DFT results

- sulvanite NbCu3Se4 (space group P-43m): DFT-r2SCAN unit-cell parameter a 5.663 Å [measured: a = 5.655 Å (powder XRD)]
- Lu-Sn compound Lu5Sn3 (space group P6_3/mcm): PBE0 unit-cell parameter a 8.753 Å, unit-cell parameter c 6.392 Å
- ZnCaOS (space group P6_3mc): LAK unit-cell parameter a 3.772 Å, unit-cell parameter c 11.500 Å [measured: a = 3.755 Å (hexagonal)]
- InZr2C MAX phase: optB88-vdW unit-cell parameter a 3.365 Å, unit-cell parameter c 15.034 Å [measured: a = 3.34, c = 14.91 Å (MAX phase)]
- TlBiS2 (thallium bismuth sulfide) (space group R-3m): DFT-r2SCAN unit-cell parameter a 4.124 Å, unit-cell parameter c 22.278 Å [measured: a = 4.104, c = 21.872 Å (295 K, diffraction)]
- NaYbS2 (sodium ytterbium sulfide) (space group R-3m): DFT-PBE unit-cell parameter a 3.964 Å, unit-cell parameter c 19.891 Å [measured: a = 3.902, c = 19.91 Å (α-NaFeO2 type, X-ray diffraction)]
- kosmochlor (CrNaSi2O6): optB88-vdW unit-cell parameter a 9.648 Å, lattice constant b 8.727 Å, unit-cell parameter c 5.293 Å, β 107.35 degrees [measured: a = 9.567, b = 8.695, c = 5.263 Å (10 K, neutron powder diffraction, on the paper's own axes)]
- V6O13 (space group C2/m): PBE+U unit-cell parameter a 12.052 Å, lattice constant b 3.695 Å, unit-cell parameter c 10.273 Å, β 100.87 degrees [measured: a = 11.922, b = 3.68, c = 10.138 Å (on the paper's own axes)]